Simulation summary

Compound	Symmetry	System	Theory	Remark	Result	observed
Al₂PAs	#115	+3% (001) biaxial strain	mBJ	-	calculated band-gap energy 1.9 eV	-
Al₃NP₂	#156	-	PBEsol+D3(BJ)	-	Hill-averaged shear modulus G_H 48.86 GPa; Young's modulus (Voigt–Reuss–Hill average) 126.8 GPa; stiffness matrix element C11 168.5 GPa; stiffness matrix element C12 65.35 GPa; stiffness matrix element C13 60.80 GPa; stiffness matrix element C33 237.3 GPa	-
KI	#225	-	PBE+D3(BJ)	-	calculated band-gap energy 4.0 eV	band gap 6.34 eV (rock salt, mostly low-temperature values)
LaZn	#221	-	PET-OMat-S (machine-learned potential)	without LO-TO splitting	highest optical phonon frequency at Γ 113 1/cm	-
SnSi₃	#115	-	TPSS	-	formation energy from the elements 0.1 eV/atom	-
cooperite (PtS)	-	P = 6 GPa	PBEsol	-	volumetric strain -3.922 %	-
ZnO	#216	P = 10 GPa	GLLB-SC	-	average electron effective mass 0.24 m₀	ZnO (P63mc) at ambient pressure: electron mass 0.24 mₑ
ZnSe	-	-	PBE	-	mean atomic volume 23 Å³ per atom	volume 22.55 Å³/atom (diffraction)
rhombohedral KNbO₃	#160	-	WC	-	mean atomic volume 13 Å³ per atom	KNbO3 (P4mm): volume 12.98 Å³/atom (diffraction)
WAs2	C2/m	-	PET-OMAD-S (machine-learned potential)	-	Hill-averaged shear modulus G_H 80.61 GPa; Young's modulus (Voigt–Reuss–Hill average) 204.9 GPa; Poisson's ratio (Hill) 0.271; longitudinal acoustic velocity (polycrystalline average) 4.823 km/s; S-wave velocity of the polycrystalline material 2.703 km/s; θ_D from the mean sound velocity 350.1 K	-
TiWGe4	P4/mmm	-	PBE	-	mean atomic volume 16 Å³ per atom	-
rock-salt CaS	-	P = 2 GPa	PBEsol	-	average electronic part of the relative permittivity 5.295; long-wavelength refractive index n_∞ averaged over polarisation directions 2.301; birefringence Δn (n_e − n_o) 0.000	-